| Compound | Symmetry | Case | measured | Method | Remark | Result |
|---|---|---|---|---|---|---|
| TiGeSi | C2/c | (001) plane strained biaxially by -1.6% | - | WC | - | electronic DOS in a window of about ±0.2 eV centered on the Fermi energy 0.365 states/eV per atom |
| CoAl2 | Cmmm | - | - | LDA | - | electronic DOS in a window of about ±0.2 eV centered on the Fermi energy 0.428 states/eV per atom; Hill shear modulus 65.82 GPa; Hill Young's modulus E_H 173.3 GPa; Poisson's ratio (Voigt–Reuss–Hill average) 0.317; longitudinal sound velocity v_l (polycrystalline) 6.932 km/s; polycrystalline shear wave velocity 3.590 km/s |
| diphosphorus pentaselenide | Fdd2 | (100) plane strained biaxially by -1.2% | - | optB88-vdW | - | strain-induced change in total energy 0.655 meV/atom; mean in-plane stress (negative in compression) -0.315 GPa |
| Y3Si2Br | P-3m1 | at the lattice parameters of Y3Si2I | - | PBEsol | - | nearest-neighbor distance averaged over all atoms 2.883 Å; average Br-site bond length (6 nearest neighbors) 3.216 Å |
| stishovite (silicon(IV) oxide) | - | - | volume = 7.77 Å³/atom (300 K, diffraction) | AM05 | - | average volume per atom 7.9 Å³ per atom |
| SnBeS2 | Cm | - | - | MACE-MPA-0+D3(BJ) (machine-learned potential) | - | Hill shear modulus 20.37 GPa; Hill Young's modulus E_H 52.14 GPa; Poisson's ratio (Voigt–Reuss–Hill average) 0.280; longitudinal sound velocity v_l (polycrystalline) 4.077 km/s; polycrystalline shear wave velocity 2.255 km/s; Debye temperature Θ_D from the average sound velocity 276.1 K |
| RuNiGe2 | P21/m | - | - | PBEsol | - | electronic DOS in a window of about ±0.2 eV centered on the Fermi energy 0.413 states/eV per atom |
| HfZrTi2O8 | C222 | - | - | r2SCAN | - | average volume per atom 12.8 Å³ per atom |
| niobium(IV) oxide | C2/m | (001) plane strained biaxially by +2.25% | - | WC | doubtful: the average over energy may be far from the value at the Fermi level itself, and can even change the other way | electronic DOS in a window of about ±0.4 eV centered on the Fermi energy 0.336 states/eV per atom |
| AlGa7P8 | P-6m2 | - | - | PBE+D3(BJ) | - | average volume per atom 23.5 Å³ per atom |
| HfGe2SiO8 | Pm | (001) plane strained biaxially by -0.8% | - | SevenNet-0 (machine-learned potential) | - | average volume per atom 9.9 Å³ per atom |
| Y2Mg3Cd5 | Amm2 | - | - | PBEsol | - | formation energy -0.10 eV per atom |